Computed values

Within r²SCAN+rVV10, BaPo₂Zn (I4/mcm) is found to have a cell volume per atom of 33.4 Å3/atom. Within r²SCAN+rVV10, Ca₂H₃I (P3̄m1) is found to have a cell volume per atom of 16.4 Å3/atom. In the lab, Au2Bi4O9 (Pbca) shows a volume of 15.05 Å³/atom (diffraction). Au₂Bi₄O₉ (P4̄2₁c) was studied in r²SCAN+rVV10, where its cell volume per atom equals 15.0 Å3/atom. Within r²SCAN+rVV10, Cs2AuF (Pmmm) is found to have a cell volume per atom of 33.1 Å3/atom.